With DFT-PBEsol, we obtain for orthorhombic Ta2Nb4AsP5 [Imm2, No. 44] (under uniaxial strain of +1% in the [001] direction) a calculated band gap of 0.00 eV.
With DFT-r2SCAN, we obtain for hexagonal Ta5VN6 [P-6, No. 174] a mean density of states in a window of roughly ±0.4 eV centred on EF of 0.155 states/eV per atom.
Experimentally, NaC (I41/acd) has a volume of 18.12 Å³/atom (diffraction). With PET-OMat-S (machine-learned potential), we obtain for NaC [I41/acd] a mean atomic volume of 18.2 Å3/atom.
With rev-vdW-DF2+U, we obtain for Sr3Ti2NbO9 [P4/mmm] a mean density of states in a window of roughly ±0.4 eV centred on EF of 0.178 states/eV per atom.